[HSE06] ordered In0.75Ga0.25As in R3m: calculated smallest valence-to-conduction band gap at the same k-point = 0.339 eV [experimental value: In0.75Ga0.25As (alloy, F-43m): band gap 0.57 eV (12 K, band-to-band photoluminescence peak)]
[SevenNet-0 (machine-learned potential)] FeMnBi2O6 in P4/mmm, 4 GPa: volume = 11.9 Å^3/atom
[PBEsol] β-silicon nitride, 5 GPa: softest optical mode frequency at q = 0 (negative if unstable) = 169.8 cm-1, orientationally averaged electronic relative permittivity εr,∞ = 4.280 [experimental value: Si3N4 (P63/m) at ambient pressure: electronic permittivity 4]
[r2SCAN] TaNbLi2Se6 in R-3 (remark: doubtful: it includes the strain energy of another functional's geometry): enthalpy of formation = -0.89 eV per atom
[SevenNet-l3i5 (machine-learned potential)] SnHgPb4Se6 in P-3m1 (remark: without LO-TO splitting): highest phonon wavenumber at q = 0 (without LO–TO splitting) = 156 cm-1
[GW (G0W0 from PBE)] HfS2 (hafnium disulfide) in P6_3mc: calculated smallest valence-to-conduction band gap at the same k-point = 2.879 eV
[PBE+D4] rhombohedral bismuth(III) selenide in R-3m (remark: without LO-TO splitting): highest phonon wavenumber at q = 0 (without LO–TO splitting) = 181 cm-1 [experimental value: highest zone-centre phonon 172 cm⁻¹ (rhombohedral alpha, single crystal, Raman spectroscopy)]
[revTPSS] hexagonal iron(II) selenide in P6_3/mmc, biaxial ε∥ = -0.75%, (0001) plane: net spin moment = 1.20 Bohr magnetons per atom
[PBE+U] Cu2FCl in P4/mmm, at 8 GPa: volume = 12.9 Å^3/atom
[r2SCAN] Pb2Co3Fe3C2 in P-4m2 (remark: doubtful: it includes the strain energy of another functional's geometry): enthalpy of formation = 0.39 eV per atom
[PBE] YFe2Al10 in Cmcm: volume = 15.6 Å^3/atom
[r2SCAN] Al2PN in P-4m2: softest optical mode frequency at q = 0 (negative if unstable) = 225.9 cm-1